sodium lanthanum tin oxide NaLaSn2O6 [I-42m] by SevenNet-l3i5+D3(BJ) (machine-learned potential) (remark: without LO-TO splitting) → highest optical phonon frequency at Γ 742 cm^-1
Sc3Ga5BAl3N12 [P31m], ε_biax = -2% in the (10-10) plane by PBE0 → theoretical Eg (direct) 4.219 eV
chromium selenide Cr3Se4, free-standing 2D crystal, uniaxial strain εxx = +2%, x ∥ shortest lattice vector by SevenNet-0 (machine-learned potential) → energy relative to the unstrained structure 1.677 meV/atom, 2D uniaxial stress σ (positive in tension) 1.620 N/m
Ti3Ir3Ge2Si [P3], on the lattice of Ti3Co3Ge2Si by GGA-PBE → DOS near EF (about ±0.2 eV) 0.603 states/eV per atom
ZrNbNi2 [Pm] by BLYP → DOS near EF (about ±0.2 eV) 1.186 states/eV per atom, average Fermi velocity 1.822 10⁵ m/s
hafnium vanadium nitride HfVN2 [P-6m2], ε_biax = +2.4% in the (0001) plane by GGA-PBE → DOS near EF (about ±0.2 eV) 0.597 states/eV per atom, average Fermi velocity 2.935 10⁵ m/s, energy relative to the unstrained structure 19.82 meV/atom, mean in-plane stress σ∥ (positive = tensile) 12.46 GPa
Co3Pd3Ni2 intermetallic [Pmm2] by GGA-PBEsol → magnetic moment per atom 0.96 μB per atom
Ag2TeO3 [C2/m] by HSE06@PBE → theoretical Eg (direct) 2.451 eV
calcium iron nickel oxide Ca3FeNiO6 [R-3c] by PBE+U → volume per atom 11.8 Å3/atom
Ge5Si [I-4m2] by LDA (remark: doubtful: it includes the strain energy of another functional's geometry) → E_form 0.01 eV/atom
ordered PtIn1.5Al0.5 [Cmmm], ε_biax = -4.5% in the (001) plane by PET-MAD-S 1.6 (machine-learned potential) → volume per atom 19.9 Å3/atom
CuPt-ordered InGaSb2 [R3m] by LDA → volume per atom 30.4 Å3/atom
ZrTiO4 [Cmmm], +3% shear strain between [100] and [010] by rigid-ion Morse (force field) → lowest optical phonon frequency at Γ (imaginary shown as negative) 180.3 cm^-1
L12 ScGa3 by PET-OMat-S (machine-learned potential) → longitudinal sound speed in the polycrystalline material 4.446 km/s, polycrystalline shear wave velocity 2.411 km/s, θD^el 308.3 K
ordered Na0.5Li0.5NiO2 [C2/m], ε_biax = +2% in the (001) plane by GGA-PBE → spin polarization P close to the Fermi level 99.35 %, maximum local spin moment 0.738 Bohr magnetons, energy relative to the unstrained structure 5.205 meV/atom, mean in-plane stress σ∥ (positive = tensile) 3.962 GPa
ordered In0.25Al0.75N [Pm] by rSCAN (remark: doubtful: it includes the strain energy of another functional's geometry) → E_form -1.18 eV/atom
FeCoMn2 intermetallic [Fm-3m] by PET-OMat-S (machine-learned potential) → volume per atom 11.2 Å3/atom
Sr2HfTaO6 [P4/mmm], +6.75% shear strain between [001] and [110] by GGA-PBE → DOS near EF (about ±0.2 eV) 0.208 states/eV per atom, energy relative to the unstrained structure 11.96 meV/atom, τ_shear 4.186 GPa
Fe6PtNi intermetallic [P4/mmm] by LDA → magnetic moment per atom 2.11 μB per atom
NaCl-type SnSe by SevenNet-l3i5 (machine-learned potential) → volume per atom 27.8 Å3/atom; vs expt.: volume 27.27 Å³/atom (diffraction)
Mg2STe [P3m1], -2% biaxial strain in the (11-20) plane by MACE-MPA-0+D3(BJ) (machine-learned potential) (remark: without LO-TO splitting) → highest optical phonon frequency at Γ 347 cm^-1
RuCu2Al6 intermetallic [I4/mmm], at 4.5 GPa by LDA → volume per atom 15.1 Å3/atom
sodium manganese oxide NaMnO2 [P-1] by LDA+U → theoretical band gap 2.47 eV
MnRuCo2Pb2 intermetallic [P-3m1] by PET-OMat-S (machine-learned potential) → GH 40.09 GPa, Hill-averaged Young's modulus 108.9 GPa, C11 207.1 GPa, C12 99.38 GPa, C13 100.1 GPa, C33 152.2 GPa
ordered PbTi0.5Hf0.5O3 [Pmm2], ε_biax = -2% in the (001) plane by LDA → theoretical Eg (direct) 2.204 eV
AuTe2Cl [Cmcm], at 1.5 GPa by PW91 (remark: doubtful) → DOS near EF (about ±0.2 eV) 0.096 states/eV per atom
stibiocolumbite (SbNbO4), ε_biax = +1% in the (001) plane by r²SCAN → lowest optical phonon frequency at Γ (imaginary shown as negative) 37.23 cm^-1, one-third of the trace of the high-frequency dielectric tensor 5.506, long-wavelength index of refraction (isotropic average) 2.346; vs expt.: unstrained SbNbO4 (stibiocolumbite, Pna21): refractive index 2.419 (at 589 nm, middle principal value, natural mineral, may contain Ta)
Ge5C3 [Cm], ε_biax = +1.5% in the (001) plane by GGA-PBEsol → DOS near EF (about ±0.2 eV) 0.120 states/eV per atom, mean in-plane stress σ∥ (positive = tensile) 3.116 GPa
InBNSb [P3m1] by GGA-PBEsol → DOS near EF (about ±0.2 eV) 0.137 states/eV per atom
Au4CuAl5 [P-6m2] by GGA-PBE (remark: doubtful: it includes the strain energy of another functional's geometry) → E_form -0.18 eV/atom
Hf2Cr3Ir intermetallic [P6_3/mmc] by GGA-PBE → magnetic moment per atom 0.00 μB per atom
scandium yttrium nitride ScYN2 [P3m1] by PET-MAD-S 1.6 (machine-learned potential) → lowest optical phonon frequency at Γ (imaginary shown as negative) 77.66 cm^-1